Simulation summary

compound & space group & case & functional & remark & result & measured \\
\hline
AgNi$_3$Zn$_4$ & Cmmm, orthorhombic & - & GGA-PBE & - & mean atomic volume 13.1 Å3/atom & - \\
Al$_2$In$_3$P$_5$ & I$\bar{4}$m2, tetragonal & - & LAK & - & electron effective mass 0.22 m0 & - \\
CdSn3O4 & - & sheet, +2% uniaxial strain in its plane, at right angles to a shortest lattice vector, other dimensions held & DFT-LDA & doubtful & orientationally averaged effective hole mass (harmonic average) 3.168 m0 & - \\
ClIn$_3$O$_4$ & P4/mmm, tetragonal & - & GGA-PBE & doubtful & density of states within about 0.2 eV of the Fermi energy 0.048 states/eV per atom & - \\
SSe$_3$W$_2$ & P3m1, trigonal & [1$\bar{1}$00] axis strained uniaxially by -1.5% & GFN1-xTB (tight binding) & doubtful & orientationally averaged effective hole mass (harmonic average) 0.808 m0 & - \\
Pb2SnTiO6 & Pmm2 & - & MACE-MPA-0 (machine-learned potential) & - & incompressibility 73 GPa & - \\
AuBi3 & P4/mmm & at 2 GPa & WC & - & mean atomic volume 29.6 Å3/atom & - \\
BaO$_6$PbSn$_2$ & Amm2, orthorhombic & (001) in-plane biaxial strain of +2% & GGA-PBE & doubtful & orientationally averaged effective hole mass (harmonic average) 1.500 m0 & - \\
hcp Zn & - & [0001] axis strained uniaxially by -2% & r²SCAN & - & density of states within about 0.2 eV of the Fermi energy 0.168 states/eV per atom; average v$_F$ 15.21 10⁵ m/s; σ (uniaxial, tension positive) -2.394 GPa & - \\
LuO$_3$Y & R3c, rhombohedral & [11$\bar{2}$0] axis strained by +1.5%, remaining dimensions unchanged & GGA-PBE & doubtful: it includes the strain energy of another functional's geometry & E$_{strained}$ − E$_{unstrained}$ -2.028 meV atom⁻¹ & - \\
Ag$_3$Bi$_2$Cu$_3$ & Pmm2, orthorhombic & - & PET-OMat-S (machine-learned potential) & - & mean atomic volume 19.0 Å3/atom & - \\
Hf$_3$MoN$_4$ & Imm2, orthorhombic & at the lattice parameters of Hf$_3$ZrN$_4$ & GGA-PBE & - & density of states within about 0.2 eV of the Fermi energy 0.450 states/eV per atom & - \\
C$_4$MoNbW$_2$ & Pmm2, orthorhombic & - & WC & - & E$_f$ -0.25 eV/atom & - \\
Sc2InAlO6 & R3 & +1% biaxial strain in the (0001) plane & SevenNet-0 (machine-learned potential) & - & mean atomic volume 11.5 Å3/atom & - \\
zinc-blende GaN & - & - & CHGNet 0.3.0 (machine-learned potential) & - & mean atomic volume 11.7 Å3/atom & GaN (P63mc): volume = 11.52 Å³/atom (diffraction) \\
Cs2InBiF6 & Fm-3m & - & DFT-LDA & - & mean atomic volume 21.0 Å3/atom & - \\
Pb2TiNbO6 & P4/mmm & - & rSCAN & - & density of states within about 0.2 eV of the Fermi energy 0.234 states/eV per atom & - \\
wurtzite BP & P63mc & at 2.5 GPa & DFT-LDA & - & calculated bandgap energy 0.72 eV & BP (F-43m) at ambient pressure: band gap = 2.1 eV \\
CuNbO$_3$ & R$\bar{3}$c, rhombohedral & - & GGA-PBEsol & - & C$_{33}$ 278.0 GPa; C$_{44}$ 55.81 GPa; highest zone-center phonon frequency of the computed cell 781.9 1/cm; Poisson's ratio (Hill) 0.411; isotropic aggregate V$_P$ 6.790 km/s; polycrystalline transverse sound velocity 2.638 km/s & - \\
HfO$_4$Zr & Pc, monoclinic & (001) in-plane biaxial strain of -1% & GGA-PBEsol & - & orientationally averaged effective hole mass (harmonic average) 1.984 m0; E$_{strained}$ − E$_{unstrained}$ 3.100 meV atom⁻¹; average in-plane normal stress (+ tensile, − compressive) -4.165 GPa & - \\
cubic O$_3$SrZr & Pm$\bar{3}$m, cubic & - & GGA-PBE & - & calculated density 5.186 g/cm^3; mean NN distance 2.259 Å; lattice parameter a 4.172 Å; mean distance d$_{avg}$ of the 6 nearest atoms from the Zr site 2.086 Å & density = 5.48 g/cm³ (cubic, theoretical (X-ray) density), a = 4.154 Å (cubic perovskite, high-temperature phase, stable above 1360 K) \\
Ge$_3$Si$_{12}$Sn & R3m, rhombohedral & (0001) in-plane biaxial strain of -0.75% & r²SCAN & - & mean atomic volume 21.1 Å3/atom & - \\
cubic BiK$_3$ & - & - & DFT-LDA & - & lowest q = 0 optical phonon frequency ν$_{opt}$ (minus sign if imaginary) 59.88 1/cm & - \\
MoNbO$_5$ & Amm2, orthorhombic & - & GGA-PBEsol & - & density of states within about 0.2 eV of the Fermi energy 0.276 states/eV per atom; DOS spin polarization near E$_F$ 24.20 % & - \\